Simulation summary

NbCo3Ni2 (P4/mmm) was studied in PBEsol, where its density equals 9.281 g/cm³, its mean distance to the nearest neighbour equals 2.451 Å, its lattice constant a equals 2.566 Å, its lattice constant c equals 10.52 Å and its mean distance from the Ni site to its 8 nearest neighbours equals 2.437 Å.
Y2Mn3NiSi4 (P-4m2) was studied in PBEsol, where its density equals 5.715 g/cm³, its mean distance to the nearest neighbour equals 2.445 Å, its lattice constant a equals 3.871 Å, its lattice constant c equals 9.961 Å and its mean distance from the Ni site to its 4 nearest neighbours equals 2.276 Å.
Ga5N4As (R3m) was studied in r2SCAN, where its density equals 5.976 g/cm³, its mean distance to the nearest neighbour equals 1.994 Å, its lattice constant a equals 3.326 Å, its lattice constant c equals 41.72 Å and its mean distance from the As site to its 4 nearest neighbours equals 2.331 Å.
Pd6CoAl2 (Fmmm) was studied in r2SCAN, where its density equals 9.755 g/cm³, its mean distance to the nearest neighbour equals 2.552 Å, its lattice constant a equals 4.053 Å, its lattice constant b equals 10.35 Å, its lattice constant c equals 12.20 Å and its mean distance from the Co site to its 12 nearest neighbours equals 2.663 Å.
MgSbTe2I (C2/m) was studied in HSE06, where its density equals 5.259 g/cm³, its mean distance to the nearest neighbour equals 2.857 Å, its lattice constant a equals 14.31 Å, its lattice constant b equals 4.233 Å, its lattice constant c equals 11.01 Å and its β of the conventional cell equals 90.22 °.
As measured, HfFe2 (Fd-3m) has a = 7.02 Å. HfFe2 (Fd-3m) was studied in PBEsol, where its density equals 11.87 g/cm³, its mean distance to the nearest neighbour equals 2.570 Å, its lattice constant a equals 6.873 Å and its mean distance from the Hf site to its 16 nearest neighbours equals 2.881 Å.
Within HSE06+D3, iodine trifluoride (P-1) is found to have a density of 4.151 g/cm³, a mean distance to the nearest neighbour of 1.929 Å, a lattice constant a of 7.884 Å, a lattice constant b of 5.541 Å, a lattice constant c of 6.736 Å and a β of the conventional cell of 89.92 °.
Al5Ag (Pmma) was studied in r2SCAN, where its density equals 4.098 g/cm³, its mean distance to the nearest neighbour equals 2.726 Å, its lattice constant a equals 8.900 Å, its lattice constant b equals 2.858 Å, its lattice constant c equals 7.734 Å and its mean distance from the Ag site to its 11 nearest neighbours equals 2.789 Å.
Within r2SCAN, Nb2MoWS10 (P-4m2) is found to have a density of 3.614 g/cm³, a mean distance to the nearest neighbour of 2.189 Å, a lattice constant a of 8.348 Å, a lattice constant c of 5.184 Å and a mean distance from the S site to its first shell of neighbours of 2.305 Å.
Within r2SCAN, HfZr2TiN4 (Fmmm) is found to have a density of 8.489 g/cm³, a mean distance to the nearest neighbour of 2.219 Å, a lattice constant a of 6.361 Å, a lattice constant b of 8.999 Å and a lattice constant c of 12.71 Å.
Within PBEsol, ordered CdS0.25Te0.75 (R3m) is found to have a density of 5.656 g/cm³, a mean distance to the nearest neighbour of 2.702 Å, a lattice constant a of 4.476 Å, a lattice constant c of 43.88 Å and a mean distance from the Cd site to its 4 nearest neighbours of 2.746 Å.
MnPd5 (Amm2) was studied in PBEsol, where its density equals 11.23 g/cm³, its mean distance to the nearest neighbour equals 2.675 Å, its lattice constant a equals 4.471 Å, its lattice constant b equals 2.793 Å, its lattice constant c equals 13.90 Å and its mean distance from the Pd site to its 12 nearest neighbours equals 2.740 Å.
Within r2SCAN, La2Zn3In5 (C2) is found to have a density of 7.182 g/cm³, a mean distance to the nearest neighbour of 2.818 Å, a lattice constant a of 11.23 Å, a lattice constant b of 6.570 Å, a lattice constant c of 6.573 Å and a β of the conventional cell of 92.50 °.
LiFeSe2 (I-42d) was studied in PBEsol (remark: not the ground state), where its density equals 4.392 g/cm³, its mean distance to the nearest neighbour equals 2.329 Å, its lattice constant a equals 5.877 Å, its lattice constant c equals 9.664 Å and its mean distance from the Fe site to its 4 nearest neighbours equals 2.244 Å.
Zr4VC3N2 (R-3m) was studied in r2SCAN, where its density equals 6.725 g/cm³, its mean distance to the nearest neighbour equals 2.262 Å, its lattice constant a equals 3.234 Å, its lattice constant c equals 39.24 Å and its mean distance from the V site to its 6 nearest neighbours equals 2.188 Å.
Within r2SCAN, In4GeP2Te (I-42m) is found to have a density of 5.163 g/cm³, a mean distance to the nearest neighbour of 2.627 Å, a lattice constant a of 6.130 Å, a lattice constant c of 12.35 Å and a mean distance from the P site to its 4 nearest neighbours of 2.600 Å.